Experimentally, unstrained CsI3Sn (Pnma) has a volume of 43.59 Å³/atom (300 K, diffraction). When cubic perovskite CsI3Sn (biaxially strained by -2.4% in the (111) plane) is calculated with DFT (PBEsol), the average volume per atom is 45.8 Å3/atom.

We ran DFT (PBE) on W2C in P-31m and found that its average volume per atom is 12.6 Å3/atom.

When AlGaInO6Sc in R3 is calculated with DFT (PBE), the electron band mass is 0.33 m₀.

When α-AlAsO4 (fixed AlPO4 cell) is calculated with DFT (r2SCAN), the mean NN distance is 1.690 Å and the average distance from the As site to its 4 nearest neighbors is 1.681 Å.

We ran hybrid DFT (HSE06) on an atomically thin sheet of AuCl (fixed AuBr cell) and found that its calculated min. direct gap is 3.459 eV.

When Co5PdNi in Cm is calculated with BLYP (remark: doubtful: it includes the strain energy of another functional's geometry), the E_form is 0.07 eV/atom.

We ran DFT (LDA) on galena (PbS) in Fm-3m (biaxially strained by -1% in the (001) plane) and found that its frequency of the lowest Γ-point optical mode (negative values denote imaginary frequencies) is 56.75 cm⁻¹.

When AlAs3In3P in Pm (under 4.5 GPa pressure) is calculated with HSE06+D3(BJ), the calculated min. direct gap is 1.410 eV.